compound	space group	case	functional	remark	result	experimental value
trigonal SnSi₅C₆	P3m1	+1.5% biaxial strain in the (0001) plane	PBE+D3	-	reciprocal of the direction-averaged inverse hole effective mass 0.629 m_e	-
germanium-IV	-	at 2.5 GPa	MACE-MPA-0 (machine-learned potential)	-	atomic volume 21 Å³/atom	Ge (Fd-3m) at ambient pressure: volume 22.63 Å³/atom (298 K, diffraction)
trigonal Co₃NiSiPb	P3m1	-	GGA-PBEsol	-	net magnetization 0.4 μB per atom	-
monoclinic RbCuH₂O₂	C2	on the lattice of KCuH2O2	r2SCAN meta-GGA	-	conduction-band effective mass 0.77 m_e	-
hexagonal tungsten molybdenum rhenium sulfide (W₂MoReS₈)	P6̄m2	+1.5% shear strain between [1-100] and [0001]	PBE+D3(BJ)	-	⟨d_NN⟩ 2.402 angstrom; shortest W nearest-neighbour distance 2.406 angstrom; distance from tungsten to the furthest atom in its first coordination sphere 2.409 angstrom	-
wurtzite gallium(III) arsenide	P6₃mc	-	GGA-PBE	doubtful: it includes the strain energy of another functional's geometry	energy relative to zinc blende 12.97 meV per atom	-
hexagonal nickel molybdenum silicide (Ni₆MoSi₆)	P6/mmm	-	r2SCAN meta-GGA	-	calculated energy gap 0.0 eV	-
FeCoNiAl	P4mm	+1.5% shear strain between [100] and [001]	DFT-LDA	-	density of states N(E) averaged over approximately E_F ± 0.2 eV 0.873 states/eV per atom; mean carrier speed at the Fermi energy 2.483 10⁵ m/s; spin polarization near E_F -58.41 %; maximum site-projected spin moment 2.913 μB	-
anatase hafnium dioxide	-	-	PET-MAD-S 1.6+D3(BJ) (machine-learned potential)	-	atomic volume 14 Å³/atom	HfO2 (P21/c): volume 11.53 Å³/atom (diffraction)
orthorhombic Eu-Rh-Zn compound EuRh₂Zn₁₀	Cmcm	-	PBE+U	-	maximum site-projected spin moment 6.720 μB	-
cubic Li-Mg-Pt compound LiMg₂Pt	Fm3̄m	+2% biaxial strain in the (111) plane, other dimensions held	GGA-PBE	-	density of states N(E) averaged over approximately E_F ± 0.2 eV 0.375 states/eV per atom; mean carrier speed at the Fermi energy 8.082 10⁵ m/s; total energy per atom referenced to zero strain 6.875 meV per atom; average in-plane stress (tensile positive) 3.264 GPa	-
orthorhombic AlB₅N₆	Amm2	at 8 GPa	GFN1-xTB (tight binding)	-	atomic volume 8 Å³/atom	-
tetragonal Zr-Ag compound Zr₂Ag	I4/mmm	at 1.5 GPa	r2SCAN meta-GGA	-	density of states N(E) averaged over approximately E_F ± 0.2 eV 0.556 states/eV per atom; mean carrier speed at the Fermi energy 4.611 10⁵ m/s	-
trigonal PbVCSn	P3m1	on the lattice of PbSiCSn	rev-vdW-DF2	-	density of states N(E) averaged over approximately E_F ± 0.4 eV 0.589 states/eV per atom	-
VNbO4	I-4m2	spins alternating (110) planes	PBE+rVV10L	doubtful: it includes the strain energy of another functional's geometry	energy relative to the ferromagnetically initialized configuration 133.0 meV per V atom	-
cubic strontium stannate	Pm3̄m	-	PET-OMAD-S (machine-learned potential)	-	atomic volume 13 Å³/atom	SrSnO3 (Pnma): volume 13.07 Å³/atom (diffraction)
monoclinic ordered Ta₀.₅Nb₀.₅P	C2	-	GGA-PBE	-	atomic volume 16 Å³/atom	-
RuIrGe	P63/mmc	-	PW91	-	calculated energy gap 0.0 eV	-
tetragonal GeSn₂ZnO₄	P4mm	-	DFT-LDA	-	reciprocal of the direction-averaged inverse hole effective mass 0.878 m_e	-
ZrCoH3	Cmcm	no spin	GGA-PBEsol	-	density of states N(E) averaged over approximately E_F ± 0.2 eV 0.495 states/eV per atom; energy relative to the ferromagnetically initialized state 0.76 meV per Co atom	-
orthorhombic Ca-Zn-Cu compound CaZn₂Cu₃	Cmmm	+1.5% uniaxial strain along [100]	SCAN	-	calculated energy gap 0.0 eV	-
trigonal tantalum titanium carbide (Ta₂TiC₃)	P3̄m1	-	r2SCAN meta-GGA	-	atomic volume 11 Å³/atom	-
trigonal ordered In₀.₅Al₀.₅P	P3m1	-	DFT-LDA	-	elastic stiffness constant C33 159.3 GPa; elastic stiffness constant C44 31.26 GPa	-
trigonal tin platinum selenide (SnPt₂Se₆)	P3̄m1	+1% biaxial strain in the (0001) plane	r2SCAN+D3(BJ)	-	density of states N(E) averaged over approximately E_F ± 0.2 eV 0.102 states/eV per atom; total energy per atom referenced to zero strain 2.248 meV per atom; average in-plane stress (tensile positive) 1.561 GPa	-